DFT results

At the DFT-LDA level, a neutral arsenic-on-indium antisite defect (As(In)) (site 3 of 3) in In6N5As (space group P31m, No. 157) (36-atom cell) shows a theoretical widest gap near the Fermi level of 0.231 eV and a theoretical gap between filled and empty levels of 0.231 eV. At the PBEsol0 level, tantalum dioxide fluoride (space group Imma, No. 74) shows a theoretical widest gap near the Fermi level of 4.827 eV and a theoretical gap between filled and empty levels of 4.827 eV. As measured, TaO2F (perovskite-type with empty A site, Pm-3m) has a band gap of 4.1 eV (powder, diffuse reflectance).